First-principles data

At the PBE+U level, Sr3Mn2O5 (Immm) shows a lattice constant a of 3.521 Å, a lattice constant b of 4.073 Å and a lattice constant c of 21.41 Å. At the PBE+D3(BJ) level, In2Ga2SSe3 (P3m1) shows a lattice constant a of 3.843 Å, a lattice constant c of 16.25 Å, a density of 5.097 g/cm³, a mean distance to the nearest neighbour of 2.540 Å, a shortest distance from Se to its first shell of neighbours of 2.500 Å and a longest distance from Se to its first shell of neighbours of 2.619 Å. According to r²SCAN, Ag3Cu3Sn2 (Pmm2) has a lattice constant a of 4.512 Å, a lattice constant b of 5.888 Å, a lattice constant c of 4.998 Å, a density of 9.399 g/cm³, a mean distance to the nearest neighbour of 2.761 Å and a shortest distance from Sn to its first shell of neighbours of 2.766 Å. According to r²SCAN, beta-Fe2PO5 has a lattice constant a of 5.340 Å, a lattice constant c of 12.49 Å, a density of 4.152 g/cm³, a mean distance to the nearest neighbour of 1.726 Å, a shortest distance from Fe to its first shell of neighbours of 2.054 Å and a longest distance from Fe to its first shell of neighbours of 2.060 Å. When Fe2PO5 (I41/amd) is measured, a = 5.336, c = 12.457 Å (293 K, diffraction). When Fe2PO5 (α, Pnma) is measured, the density is 4.039 g/cm³ (single crystal). According to r²SCAN, Sr2OCl2 (No. 65) (under an applied pressure of 6 GPa) has a lattice constant a of 4.882 Å, a lattice constant b of 13.04 Å, a lattice constant c of 3.383 Å, a density of 4.041 g/cm³, a mean distance to the nearest neighbour of 2.624 Å and a shortest distance from O to its first shell of neighbours of 2.358 Å. According to DFT-LDA, 4H-SiC has a lattice constant a of 3.066 Å, a lattice constant c of 10.04 Å, a density of 3.259 g/cm³ and a mean distance to the nearest neighbour of 1.877 Å. When it is measured, a = 3.08 Å (4H, may contain about 1 at% Al, X-ray diffraction) and the density is 3.18 g/cm³ (4-layer polytype, ceramic, sintered, mixed 4H/6H, powder with 0.38 wt% O). At the GGA-PBEsol level, CoNi2Si6 (No. 164) (-1.5% (0001) biaxial strain) shows a lattice constant a of 3.708 Å, a lattice constant c of 9.414 Å, a density of 5.109 g/cm³, a mean distance to the nearest neighbour of 2.278 Å, a shortest distance from Co to its first shell of neighbours of 2.271 Å and a longest distance from Co to its first shell of neighbours of 2.275 Å. According to GGA-PBEsol, matlockite (PbFCl) (P4/nmm) (-1.5% uniaxial strain along [001]) has a lattice constant a of 4.090 Å, a lattice constant c of 7.085 Å, a density of 7.332 g/cm³, a mean distance to the nearest neighbour of 2.703 Å, a shortest distance from Pb to its first shell of neighbours of 2.521 Å and a longest distance from Pb to its first shell of neighbours of 2.521 Å. In the lab, unstrained PbFCl (matlockite, P4/nmm) shows a = 4.106, c = 7.23 Å. In the lab, unstrained PbFCl (matlockite, P4/nmm) shows a density of 7.1 g/cm³.